First-principles data

At the EAM (force field) level, Fe1 Ni2 Pt3 (Cmmm) shows a V/N of 12.7 A^3/atom.
At the PET-MAD-S 1.6 (machine-learned potential) level, Ag1 Bi2 F1 S3 (P2<sub>1</sub>/m) shows a bulk elastic modulus of 38 GPa.
According to r²SCAN, In3S4 (Fd-3m) (+2% biaxial strain in the (001) plane) has a density of states within about 0.4 eV of the Fermi energy of 0.332 states/eV per atom and a mean biaxial stress (tension positive) of 0.867 GPa.
Measurements on SiO2 (rutile type, P42/mnm) find a bulk modulus of 306 GPa (single crystal, Brillouin scattering). At the vdW-DF3-opt1 level, pyrite-type SiO<sub>2</sub> shows a bulk elastic modulus of 325 GPa.